First-principles data

| compound | space group | case | method | remark | result | experiment |
|---|---|---|---|---|---|---|
| monoclinic ordered W0.25Mo0.75S1.5Te0.5 | Pm, no. 6 | - | LDA | doubtful: it includes the strain energy of another functional's geometry | formation energy -0.85 eV per atom | - |
| orthorhombic Ti2CoNiSi2(100) surface | Pmn21, no. 31 | slab thickness = 5.5 Å | PW91 | - | N(E) within ~0.2 eV of EF 1.000 states/eV per atom | - |
| monoclinic CoPdSi2(010) surface | P21/m, no. 11 | slab thickness = 6.6 Å | GGA-PBE | - | N(E) within ~0.2 eV of EF 0.586 states/eV per atom | - |
| L10 FeNi(110) surface | P4/mmm, no. 123 | slab thickness = 7.0 Å | GGA-PBEsol | - | N(E) within ~0.2 eV of EF 1.079 states/eV per atom; spin polarization ratio near the Fermi energy -66.79 %; largest on-site spin moment 2.901 Bohr magnetons | - |
| rhombohedral Cs2FI(11-20) surface | R-3m, no. 166 | slab thickness = 9.6 Å | LDA | doubtful: it includes the strain energy of another functional's geometry | specific surface energy 0.14 J m⁻² | - |
| γ′-Cu3Al(100) surface | - | slab thickness = 6.4 Å | r²SCAN | - | workfunction 4.81 eV | - |
| tetragonal ordered Sn0.25Si0.75 | P-4m2, no. 115 | - | r²SCAN | - | a-axis lattice constant 4.033 Å; c 5.751 Å | - |
| monoclinic ordered In0.4Ga0.2Al0.4P | Cm, no. 8 | neutral interstitial Al, 30-atom simulation cell, with respect to the elemental phases | MACE-MPA-0 (machine-learned potential) | - | E_f 1.97 eV | - |
| CrSiTe3 | - | Fe substituting for Cr in a sheet, 1 in 6 | r²SCAN | - | ionization energy 5.22 eV | - |
| rhombohedral ordered Mg0.25Cd0.75S | R3m, no. 160 | - | GGA-PBEsol | - | a-axis lattice constant 4.098 Å; c 40.04 Å | - |
| monoclinic TaMoSe4 | Cm, no. 8 | two-dimensional (2D) nanosheet, 5L | rVV10 | doubtful | cleavage energy Ecl 0.53 J m⁻² | - |
| rhombohedral sodium bismuth disulfide(11-20) surface | R-3m, no. 166 | slab thickness = 4.0 Å | HSE06@PBE | - | theoretical direct band gap 3.346 eV | NaBiS2 (alloy, Fm-3m): band gap 1.4 eV (nanostructure, optical absorption) |
| orthorhombic TaTiHf4Nb2Si8 | Cmmm, no. 65 | - | GGA-PBE | - | N(E) within ~0.4 eV of EF 0.508 states/eV per atom; largest normal-mode wavenumber at the simulation cell's Brillouin-zone center 360.7 cm-1 | - |
| SnGeO4 | - | (001) film, about 8 Å thick ({101} on the underlying tetragonal axes), with Te for the outermost O | GGA-PBE | doubtful: so small a gap may close between the k-points | theoretical Eg 0.02 eV | - |
| trigonal In3Al2GaP3As3 | P31m, no. 157 | - | PET-OMat-S (machine-learned potential) | - | B0 60 GPa | - |
| monoclinic Cs2HfS3(010) surface | P21/m, no. 11 | slab thickness = 7.7 Å | GGA-PBEsol | - | ionization energy 4.37 eV | - |
| orthorhombic B4AlAs5 | Imm2, no. 44 | - | PET-OMAD-S (machine-learned potential) | - | transverse sound velocity vt of the polycrystalline aggregate 4.101 km/s; elastic-constant Debye temperature TD 544.7 K | - |
| trigonal ordered MoS0.5Te1.5 | P3m1, no. 156 | neutral Te vacancy (site 2 of 3), 24-atom simulation cell, with respect to the elemental phases | LDA | doubtful: it includes the strain energy of another functional's geometry | E_f 2.77 eV | - |
| orthorhombic ordered Ba0.5Sr0.5HfO3 | Cmcm, no. 63 | - | r²SCAN | - | theoretical Eg 4.38 eV | - |
| wurtzite tin monocarbide(11-20) surface | P63mc, no. 186 | H-passivated thin film, t = 5.3 Å | GGA-PBEsol | - | slab thickness between the outermost non-H nuclei 3.539 Å; smallest separation between two non-hydrogen atoms 2.158 Å | - |
| tetragonal CaNi2P2(100) surface | I4/mmm, no. 139 | slab thickness = 5.8 Å | GGA-PBEsol | - | N(E) within ~0.2 eV of EF 0.462 states/eV per atom | - |
| Ag2IBr | P4/nmm | (100) surface, 6.4 Å film | HSE06@PBE | - | theoretical direct band gap 1.454 eV | - |
| hexagonal KCaCO3F(11-20) surface | P-6m2, no. 187 | slab thickness = 7.6 Å | GGA-PBEsol | - | specific surface energy 0.47 J m⁻² | - |
| rhombohedral ScInAl2O6 | R3, no. 146 | neutral In vacancy, simulation box of 40 atoms | LDA | - | net μ_spin per cell 3 Bohr magnetons; largest on-site spin moment 0.518 Bohr magnetons | - |